MACE-MPA-0 (machine-learned potential) gives V3Mn4Ga (R-3m) (remark: without LO-TO splitting) a top optical phonon of 284 cm-1.
MACE-MPA-0 (machine-learned potential) gives trigonal CoAu5Ga2Bi2 (P3m1) (remark: without LO-TO splitting) a top optical phonon of 163 cm-1.
MACE-MPA-0 (machine-learned potential) gives cubic Sc3BiO (Pm-3m) (remark: without LO-TO splitting) a top optical phonon of 326 cm-1.
r2SCAN+D3(BJ) gives CO2-III (+2.25% biaxial strain in the (010) plane) (remark: without LO-TO splitting) a top optical phonon of 2389 cm-1. Experimentally, CO2 (alpha-CO2 (cubic), Pa-3) has a highest zone-centre phonon of 2344 cm⁻¹ (film, 65 K, infrared transmission spectroscopy).
SG4 gives trigonal B4NP2As (P3m1) (remark: without LO-TO splitting) a top optical phonon of 946 cm-1.
PET-OMat-S (machine-learned potential) gives orthorhombic CsKCdPb (Ama2) (remark: without LO-TO splitting) a top optical phonon of 146 cm-1.
HISS gives Lu2SnSe (R-3m) (remark: without LO-TO splitting) a top optical phonon of 172 cm-1.
PBEsol predicts that cubic LaMgAl4 (F-43m) (remark: without LO-TO splitting) has a top optical phonon of 364 cm-1.
PET-OMat-S (machine-learned potential) gives orthorhombic Eu2CuAu3Pb4 (C222) (remark: doubtful: it relaxed to a cell whose proportions differ from the given one's by over 8%; without LO-TO splitting) a top optical phonon of 146 cm-1.
LDA gives CdCoSe2 (P-4m2) (remark: not the ground state; without LO-TO splitting) a top optical phonon of 215 cm-1.
PBEsol gives rhombohedral Hf2MnCo3 (R-3m) (remark: without LO-TO splitting) a top optical phonon of 332 cm-1.
EAM (force field) gives ZrAu2Al (P63/mmc) (remark: without LO-TO splitting) a top optical phonon of 230 cm-1.